Calculated properties

With r2SCAN, we obtain for MgGa2O4 (magnesium gallium oxide) in R3m a volume of 10.2 A^3/atom.

Calculations on Ca3Ag2Ge in P4/mmm with HSE06 yield a volume of 25.3 A^3/atom.

Calculations on HfGeO4 (hafnium germanate) in Pmmm with PBEsol yield a volume of 11.1 A^3/atom. Experiment gives HfGeO4 (I41/a) a volume of 10.34 Å³/atom (diffraction).

Calculations on Ni2SnSb in P-6m2 with LAK yield a volume of 17.9 A^3/atom.

Calculations on PdBi2 in Pa-3 with SCAN+rVV10 yield a volume of 25.1 A^3/atom. In the lab, PdBi2 (I4/mmm) shows a volume of 24.46 Å³/atom (diffraction).

With PBEsol, we obtain for Cs2KZrOH5 in I4mm (-1% uniaxial strain along [100]) a volume of 19.9 A^3/atom.

Calculations on ordered La3N2Se0.5S0.5 in C2/m with LDA yield a volume of 20.3 A^3/atom.

Calculations on Gd3ScC in Pm-3m with PBEsol yield a volume of 24.6 A^3/atom.